DFT results

HSE predicts that Ruddlesden-Popper SnBa<sub>2</sub>O<sub>4</sub> in I4/mmm, #139 (+4.5% uniaxial strain along [100], other dimensions held) has a calculated band gap of 4.02 eV.
GFN1-xTB (tight binding) gives Al<sub>2</sub>In<sub>3</sub>P<sub>2</sub>As<sub>3</sub> in R3m, #160 a volume of 24.7 Å³ per atom.
r²SCAN predicts that CoAg3C6N6 in P-31m has a formation energy of 0.32 eV per atom.
HISS predicts that Zr3Pd4Bi4 in I-42m has a volume of 23.8 Å³ per atom.
QSGW gives Al<sub>2</sub>SrS<sub>4</sub> in I422, #97 (+0.8% biaxial strain in the (110) plane) a calculated band gap of 5.98 eV.
DFT-LDA predicts that SnTiHf in I4mm, #107 has a formation energy of -0.36 eV per atom.
DFT-LDA gives InHg<sub>2</sub>AgSe<sub>4</sub> in I-42m, #121 (-1% biaxial strain in the (001) plane) a volume of 27.0 Å³ per atom.
r²SCAN gives InAlMo2O8 in P-3m1 a calculated band gap of 3.38 eV.
GGA-PBEsol gives Ga<sub>3</sub>InP<sub>3</sub>Sb in P3m1, #156 (-0.8% biaxial strain in the (11-20) plane) a lowest optical phonon at the zone centre (negative if imaginary) of 39.29 cm⁻¹.
GGA-PBEsol predicts that B11 CuTi (+3% biaxial strain in the (110) plane) has a volume of 14.3 Å³ per atom. In the lab, unstrained CuTi (P4/nmm) shows a volume of 14.22 Å³/atom (diffraction).
r²SCAN predicts that Al<sub>3</sub>In<sub>2</sub>As<sub>3</sub>P<sub>2</sub> in R3m, #160 has a hole mass (harmonic mean over directions) of 0.252 m_e.
rigid-ion Morse (force field) predicts that MgBa<sub>3</sub>O<sub>4</sub> in P6<sub>3</sub>/mmc, #194 (remark: doubtful: the cell is unstable against strain in DFT) has an elastic constant C11 of -240.1 GPa, an elastic constant C12 of 373.8 GPa, an elastic constant C13 of 32.77 GPa, an elastic constant C33 of 146.6 GPa and an elastic constant C44 of 32.77 GPa.
LC-ωPBE gives CaMgS2 in P4/mmm (+3.6% biaxial strain in the (001) plane, other dimensions held) a calculated smallest direct gap of 7.892 eV.
GGA-PBEsol predicts that MgHgS2 in P3m1 has a lowest optical phonon at the zone centre (negative if imaginary) of 23.36 cm⁻¹.
HSE gives Cd2Zn3Al in R-3m a calculated band gap of 0.00 eV.
HISS predicts that InCuHf<sub>2</sub> in P4/mmm, #123 (remark: without LO-TO splitting) has a highest zone-center phonon of 154 cm⁻¹.
r²SCAN predicts that FeKF<sub>6</sub> in R-3m, #166 has a hole mass (harmonic mean over directions) of 3.717 m_e and a largest spin moment on one atom of 2.404 μB.
MACE-MPA-0 (machine-learned potential) gives Ga4In2PSb5 in P3m1 (+2.4% biaxial strain in the (11-20) plane) (remark: without LO-TO splitting) a highest zone-center phonon of 314 cm⁻¹.
r²SCAN predicts that CdZnSr<sub>3</sub>Ba in Amm2, #38 has a density of states within about 0.4 eV of the Fermi level of 0.878 states/eV per atom, a highest zone-centre vibration of the computed cell of 113.6 cm⁻¹ and an energy of mixing from Ba4ZnCd and Sr4ZnCd in the Cmmm structure of 5.890 meV/atom.
GGA-PBEsol gives Cu<sub>3</sub>Si in P4/mmm, #123 (on the lattice of Ru3Si) a resistivity times mean free path, ρλ (in the basal plane) of 7.818 10⁻¹⁶ Ω m² and a resistivity times mean free path, ρλ (along c) of 10.42 10⁻¹⁶ Ω m².
GGA-PBEsol predicts that Al<sub>3</sub>Co<sub>2</sub>Nb<sub>3</sub> in P-62m, #189 (on the lattice of Nb3Co2In3) (remark: without LO-TO splitting) has a highest zone-center phonon of 257 cm⁻¹.
r²SCAN+rVV10 gives SnPb<sub>5</sub>S<sub>5</sub>Te in P3m1, #156 (remark: without LO-TO splitting) a highest zone-center phonon of 245 cm⁻¹.
r²SCAN predicts that Ga2AlP3 in C2221 has a density of 3.525 g/cm³, a mean distance to the nearest neighbour of 2.364 Å, a lattice constant a of 5.461 Å, a lattice constant b of 16.39 Å, a lattice constant c of 5.462 Å and a mean distance from the P site to its 4 nearest neighbours of 2.365 Å.
r²SCAN+D3(BJ) gives Ge<sub>3</sub>Si in C2/m, #12 (remark: doubtful: it includes the strain energy of another functional's geometry) a formation energy of 0.01 eV per atom.
r²SCAN0 gives HgCd6SeTe6 in R3m a volume of 33.9 Å³ per atom.
HSE gives cubic perovskite AlYO<sub>3</sub> in Pm-3m, #221 a calculated smallest direct gap of 5.072 eV.
BEEF-vdW gives SnWS<sub>2</sub>Se<sub>2</sub> in P-6m2, #187 (remark: doubtful: it relaxed to a cell whose proportions differ from the given one's by over 8%) a formation energy of -0.26 eV per atom.
evGW0@r²SCAN gives Cu2Ga2Se3S in C2 (at 1 GPa) a calculated band gap of 1.19 eV. Experiment gives CuGaS0.5Se1.5 (alloy, I-42d) at ambient pressure an optical gap of 1.67 eV (absorption).
PBEsol+D3(BJ) gives Mg3ZnSe2Te2 in C2 a hole mass (harmonic mean over directions) of 0.444 m_e.
GGA-PBEsol predicts that Mg2YSi2 in I4/mmm has a phonon-limited resistivity at 300 K of 17.5 μΩ cm.
HSE predicts that GaInMnTe<sub>4</sub> in I-4, #82 (on the lattice of MgInGaTe4) has a largest spin moment on one atom of 4.505 μB.
GGA-PBEsol gives V<sub>3</sub>NbY<sub>4</sub>Si<sub>4</sub> in I-42m, #121 (on the lattice of Sc4NbV3Si4) (remark: without LO-TO splitting) a highest zone-center phonon of 412 cm⁻¹.